First-principles data

[DFT (PBEsol)] monoclinic Cs1 In1 Se3 in P2_1/c, (010) slab, 11.8 Å thick film: ionization energy = 4.71 eV
[DFT (PBE)] orthorhombic O4 Ti1 V1 in Cmmm: lattice constant a = 6.518 Å, lattice constant b = 6.578 Å, lattice constant c = 2.906 Å, density = 4.340 g/cm³, mean distance to the nearest neighbour = 1.937 Å, mean distance from Ti to its 6 nearest neighbours = 1.971 Å
[LAK] B4N3P in Cm: density of states within about 0.4 eV of the Fermi level = 0.148 states/eV per atom
[DFT (PBEsol)] SnGeSi2O8 in Immm (remark: doubtful: two programs disagree under PBEsol): Poisson's ratio (Hill average) = 0.262, longitudinal speed of sound in a polycrystal = 8.826 km/s
[DFT-LDA] CaGe, (001) film, about 8 Å thick, with Sc for the outermost Ca (remark: doubtful): density of states within about 0.2 eV of the Fermi level = 0.430 states/eV per atom
[DFT (PBE)] monoclinic ordered NiGe0.5Si0.5 in P2_1/m, (010) slab, 3.4 Å thick film: work function = 4.53 eV
[DFT (PBEsol)] orthorhombic B4 Co2 Mo1 in Immm, (001) slab, 18.5 Å thick film: work function = 5.14 eV
[optB86b-vdW] Ti, (11-20)-oriented film, ≈7-Å-thick layer: work function = 3.37 eV
[r2SCAN meta-GGA] Hf, (10-10)-oriented film, ≈11-Å-thick layer: work function = 3.92 eV
[r2SCAN meta-GGA] PtNiAl3 in P3m1, Ga substituting for Ni, 1 in 6: density of states within about 0.4 eV of the Fermi level = 0.200 states/eV per atom
[DFT-LDA] trigonal ordered ZnS0.5Se0.5 in P3m1, (11-20) slab, 3.9 Å thick film (remark: doubtful: it includes the strain energy of another functional's geometry): surface energy = 0.44 J/m2
[DFT (PBE)] rhombohedral ordered Zr0.5Ti0.5C in R-3m, (11-20) slab, 9.6 Å thick film (remark: doubtful: it includes the strain energy of another functional's geometry): surface energy = 3.25 J/m2
[DFT-LDA] InLiO in P4/mmm, (110) surface, 8.3 Å film: mean distance to the nearest neighbour = 2.059 Å, distance between the film's outermost nuclei = 6.686 Å, shortest distance between two atoms = 1.924 Å
[HSE06@PBE] orthorhombic Hf2 Mg1 O5 in Cmcm, (001) slab, 15.5 Å thick film: ionization energy = 6.66 eV
[optB88-vdW] CuAg3O2 in R-3m: highest zone-centre vibration of the computed cell = 613.6 cm⁻¹, energy of mixing from Cu2O and Ag2O in the Pn-3m structure = -16.09 meV/atom
[HSE06@PBE] monoclinic B1 Cs2 Ga1 Se6 in P2_1: computed band gap = 2.62 eV
[DFT (PBE)] monoclinic Al1 As2 In2 P1 in Cm, (010) slab, 8.4 Å thick film: electron affinity = 3.94 eV
[r²SCAN+D4] MgCd2ZnS4 in Pm, Cl substituting for S (next to 3 Cd and 1 Zn), 25% Cl: computed widest gap near the Fermi level = 0.951 eV, computed gap between filled and empty levels = 0.000 eV
[optB88-vdW] monoclinic Au2 I2 P1 Te3 in Pm: density of states within about 0.4 eV of the Fermi level = 0.374 states/eV per atom
[r²SCAN+rVV10] r-BN in R3m, nanosheet, 1-layer: cleavage energy = 0.36 J/m2
[PBE+D3(BJ)] zincblende InP: computed widest gap near the Fermi level = 0.442 eV, computed gap between filled and empty levels = 0.442 eV; vs expt.: band gap = 1.42 eV (zincblende)
[DFT (PBE)] C40 TaSi2 in P6422, Ge substituting for Si, 16.7% Ge: density of states within about 0.4 eV of the Fermi level = 0.304 states/eV per atom
[r²SCAN+D3(BJ)-ATM] TiSiN2O in P21 (remark: doubtful): mean electron mass = 4.48 m_e
[SevenNet-l3i5 (machine-learned potential)] tetragonal ordered Sc0.5Al0.5N in P4/mmm: volume = 10.2 Å³/atom
[DFT-LDA] monoclinic S2 Se2 Sn1 Zr1 in P2/m, nanosheet, 2-layer-thick film: cleavage energy = 0.22 J/m2
[DFT (PBEsol)] trigonal Al2 C1 Hf4 N1 in P-3m1, V_Hf⁰ center (next to 3 N), simulation box of 32 atoms: mean outward shift of the defect site's first shell of neighbours = 0.104 Å, largest shift of a host atom = 0.104 Å
[PBE+D3(BJ)] rhombohedral As1 Ca1 Te3 in R-3, nanosheet, 2-layer-thick film: ionization energy = 5.51 eV
[DFT (PBE)] PdCo2 in P63/mmc: energy of formation = 0.20 eV/atom
[DFT (PBE)] rock-salt AgCl in Fm-3m: computed band gap = 0.90 eV; vs expt.: band gap = 3.25 eV (indirect)
[r2SCAN meta-GGA] tetragonal Ge5 Hf1 N8 in I-4, Sb_Ge center (site 2 of 2), 1 in every 10 substituted: net spin moment of the cell = 0.925 μB, largest spin moment on one atom = 0.152 μB
[LDA+U] monoclinic Al1 Cu2 Ga1 O4 in C2/m, V_Al⁰ center, biaxial ε∥ = +2.4% on (10-10), 32 atoms/cell: net spin moment of the cell = 3 μB, largest spin moment on one atom = 0.323 μB
[HSE06@PBE] MgCdSSe in P3m1, (11-20) surface, 8.4 Å film: computed band gap = 2.94 eV